Simulation summary

Q: What does GGA-PBE give for cubic Br4 Ca4 Ge1 in P-43m?
A: The atomic volume is 36.1 A^3/atom.

Q: What does GGA-PBEsol give for monoclinic In6 Se7 in P21/m?
A: The enthalpy of formation is -0.48 eV/atom.

Task: estimate the GFN1-xTB (tight binding) result for hcp Cu in P63/mmc (at 6 GPa) (remark: without LO-TO splitting).
Answer: highest-frequency Γ mode without LO–TO splitting 182 cm⁻¹

Q: What does rev-vdW-DF2 give for InB2P3 in Cmcm?
A: The enthalpy of formation is 0.30 eV/atom.

Task: estimate the GFN1-xTB (tight binding) result for hexagonal Nb1 S4 Se4 Ta1 W2 in P-6m2 (+1.6% biaxial strain parallel to (0001)).
Answer: DOS near EF (about ±0.4 eV) 0.544 states/eV per atom, total energy per atom referenced to zero strain 5.072 meV/atom and half-trace of the in-plane stress tensor (compression negative) 2.797 GPa

Q: What does PET-OMat-S (machine-learned potential) give for monoclinic Ge1 N4 Sn1 Zn2 in Pc?
A: The lowest optical phonon frequency at Γ (imaginary shown as negative) is 106.2 cm⁻¹.

Task: estimate the GW (G0W0 from PBE) result for tetragonal lanthanum tantalate in P-4m2.
Answer: calculated bandgap energy 3.11 eV

Task: estimate the GGA-PBE result for orthorhombic Al3 As5 Ga3 N1 in Pmm2.
Answer: calculated minimum direct energy gap 0.537 eV

Task: estimate the DFT-LDA result for rhombohedral Ga1 In3 P4 in R3m (uniaxial strain ε = -1.5% along [0001]).
Answer: calculated bandgap energy 0.53 eV
Measurements on In0.75Ga0.25P (P63mc) find a band gap of 1.6 eV (nanostructure, 10 K, photoluminescence assigned to band-to-band emission).

Task: estimate the GGA-PBE result for rhombohedral Al3 Ga1 S6 in R3 (uniaxial strain ∥ [0001]: +2.25%, transverse dimensions constant).
Answer: lowest optical phonon frequency at Γ (imaginary shown as negative) 100.4 cm⁻¹, orientationally averaged electronic relative permittivity εr,∞ 8.108 and polarization-averaged long-wavelength refractive index 2.848

Task: estimate the GW (G0W0 from PBE) result for TiZrO4 in R-3m (at 9 GPa).
Answer: calculated bandgap energy 2.99 eV
Experiment gives TiZrO4 (alloy, Pbcn) at ambient pressure a band gap of 3.65 eV (diffuse reflectance at room temperature).

Q: What does GGA-PBEsol give for tetragonal double perovskite Sr2GaSbO6?
A: The atomic volume is 12.2 A^3/atom.

Q: What does GGA-PBE give for Sc2PtZn in Fm-3m?
A: The density is 7.951 g/cc, the average distance from each atom to its closest neighbor is 2.875 Å, the lattice constant a is 6.640 Å and the mean bond length between the Zn site and its 8 nearest neighbours is 2.875 Å.

Q: What does GGA-PBEsol give for α-cristobalite germanium dioxide?
A: The atomic volume is 14.9 A^3/atom.
As measured, GeO2 (P42/mnm) has a volume of 9.26 Å³/atom (diffraction).

Q: What does PET-OMAD-S (machine-learned potential) give for tetragonal Hf1 Nb1 O6 Sr2 in P4/mmm (uniaxial strain ε = +1.5% along [110])?
A: The total energy per atom referenced to zero strain is 2.816 meV/atom and the σ (uniaxial, tension positive) is 4.427 GPa.

Task: estimate the PBE+D3(BJ) result for monoclinic zinc pyroarsenate in C2/m (+2.4% biaxial strain parallel to (010)).
Answer: me* 0.26 mₑ

Task: estimate the AM05+U result for tetragonal Bi3 Eu1 in P4/mmm (-1.5% biaxial strain parallel to (001)).
Answer: net magnetization 0.00 μB/atom

Q: What does SevenNet-0 (machine-learned potential) give for La2ScLuO6 in Pm?
A: The lowest optical phonon frequency at Γ (imaginary shown as negative) is 60.70 cm⁻¹.

Q: What does HSE give for a 2D slab of Mo1 S4 W1 (remark: doubtful: the k-points may have missed a band edge, or a crossing of bands)?
A: The calculated bandgap energy is 0.27 eV.

Q: What does GGA-PBE give for wurtzite cadmium telluride (pressurized to 0.5 GPa)?
A: The lowest optical phonon frequency at Γ (imaginary shown as negative) is 27.64 cm⁻¹.

Q: What does LAK give for tetragonal B1 Ca1 Ni6 Zr1 in P4mm?
A: The DOS near EF (about ±0.2 eV) is 0.355 states/eV per atom.

Q: What does HSE give for NaBiTi2O6 in P4/mmm?
A: The calculated bandgap energy is 3.48 eV.
Measurements on Bi0.5Na0.5TiO3 (rhombohedral perovskite, R3c) find a band gap of 3.07 eV (powder, UV-vis absorption).

Q: What does HSE give for trigonal As5 Ga4 In2 Sb1 in P3m1 (uniaxial strain ∥ [11-20]: +2%, transverse dimensions constant) (remark: doubtful: the step to a band edge, which was taken from another method's bands, may not hold here)?
A: The calculated bandgap energy is 0.00 eV.

Q: What does PBE0@PBE give for trigonal In4 S1 Se3 in P3m1 (+2.4% biaxial strain parallel to (0001), zero out-of-plane strain)?
A: The calculated bandgap energy is 0.81 eV.